Compound & Space group & Case & Theory & Remark & Volume [Å³ per atom] & expt. \\
\hline
ordered Sn0.875Si0.125 & Cm & - & DFT-PBE & - & 34.8 & - \\
ZrHf2SiSe8 & Amm2 & at 1 GPa & PET-MAD-S 1.6+D3(BJ) (machine-learned potential) & - & 24.5 & - \\
TiSi2GeO8 & P-1 & at 12 GPa & DFT-r2SCAN & - & 8.5 & - \\
V3CrTl2O8 & C2/m & - & PBE+U & - & 13.3 & - \\
La2Cu2In & P4/mbm & - & DFT-PBE & - & 24.6 & volume = 24.39 Å³/atom (diffraction) \\
Fe3Se4 & C2/m & FM & DFT-PBEsol & - & 15.2 & Fe3Se4 (C2/m): volume = 17.70 Å³/atom (diffraction) \\
Ni & Fm-3m & - & DFT-PBEsol & - & 10.4 & volume = 10.94 Å³/atom (diffraction) \\
rock-salt SnP & - & - & PET-OMAD-S (machine-learned potential) & - & 20.9 & - \\
HgCd5S6 & P3m1 & - & PET-OMat-S (machine-learned potential) & - & 26.3 & - \\
GeSb2Se4 & I-4m2 & - & PET-OMat-S (machine-learned potential) & - & 26.8 & - \\
GeSi4 & R3m & - & DFT-PBE & - & 21.0 & - \\
rhombohedral TaBiBa2O6 & - & biaxially strained by +1.6% in the (0001) plane & SevenNet-0+D3(BJ) (machine-learned potential) & - & 16.2 & - \\
ordered Na3OBr0.5I0.5 & P4/mmm & - & SevenNet-0 (machine-learned potential) & - & 20.3 & - \\
wurtzite ZnTe & P63mc & - & PBE+D3(BJ) & - & 28.2 & volume = 27.59 Å³/atom (diffraction) \\
RuBiO3 & R3c & - & DFT-PBE & - & 12.3 & - \\
HgCu3C & Pm-3m & biaxially strained by +2.4% in the (001) plane & MACE-MPA-0 (machine-learned potential) & - & 13.2 & - \\
ordered Sn0.5Ge0.5O2 & Pmn21 & - & PET-OMAD-S (machine-learned potential) & - & 10.8 & - \\
Sn2Ni3Pt3 & P-4m2 & -1.6% [110] uniaxial strain & PET-MAD-S 1.6 (machine-learned potential) & - & 14.5 & - \\
ordered Mg0.5Zn0.5O & R3m & biaxially strained by -1.2% in the (0001) plane & PBEsol+D3(BJ) & - & 11.5 & - \\
ZnS & R3m & - & Stillinger-Weber (force field) & - & 19.7 & ZnS (4-layer polytype, P63mc): volume = 19.81 Å³/atom (diffraction) \\
Pb2SSe & C2/m & - & PW91 & - & 28.8 & - \\
Cd4S2SeTe & Pm & - & rev-vdW-DF2 & doubtful: it relaxed to a cell whose proportions differ from the given one's by over 8% & 24.3 & - \\
HgGeF6 & P4/mmm & - & r²SCAN+D3(BJ) & - & 18.4 & - \\
KMgScN2 & P-4m2 & +1.6% uniaxial strain along [001] & PET-OMAD-S+D3(BJ) (machine-learned potential) & - & 18.3 & - \\